Simulation summary

beryllium zinc fluoride (BeZn₂F₆) in C222, orthorhombic was studied in HSE06@PBE, where its theoretical energy band gap equals 7.43 eV. Within HSE06@PBE, a sheet of MoSSe in P63mc (2 layers) is found to have a theoretical energy band gap of 1.38 eV. As measured, MoSSe (P3m1) has a band gap of 1.96 eV (film, 1 layer, 13 K, scanning tunnelling spectroscopy). Within PBE+U, the (100) face of ramsdellite MnO₂ (d_slab = 13.6 Å) (remark: not the ground state) is found to have a theoretical energy band gap of 0.00 eV. In experiments on bulk MnO2 (P42/mnm), the band gap is 0.26 eV (powder). The (311) face of V in Im-3m, cubic (d_slab = 5.9 Å) was studied in DFT (PBE), where its theoretical energy band gap equals 0.00 eV. In experiments on bulk V (Im-3m), the band gap is 0 eV (a metal, no gap). Within DFT (r2SCAN), the (11-20) face of lithium gallium sulfide (LiGaS₂) in R3m, rhombohedral (d_slab = 9.0 Å) is found to have a theoretical energy band gap of 2.24 eV. Experimentally, bulk LiGaS2 (Pna21) has a band gap of 4.15 eV. The (100) face of ordered AlP₀.₄As₀.₆ in I-4m2, tetragonal (d_slab = 5.9 Å) was studied in hybrid DFT (HSE06), where its theoretical energy band gap equals 0.98 eV. Within DFT (PBE), the (0001) surface of hexagonal Na3Bi in P63/mmc (4.8 Å film) is found to have a theoretical energy band gap of 0.20 eV. When Na3Bi (6-layer polytype, P63/mmc) is measured, the band gap is 0.07 eV (film, 4 layers, 4.5 K, scanning tunnelling spectroscopy). The (11-20) face of titanium indium carbide (Ti₂InC) in P6₃/mmc, hexagonal (d_slab = 6.2 Å) was studied in DFT (PBE), where its theoretical energy band gap equals 0.00 eV. When bulk Ti2InC (P63/mmc) is measured, the band gap is 0 eV (a metal, no gap).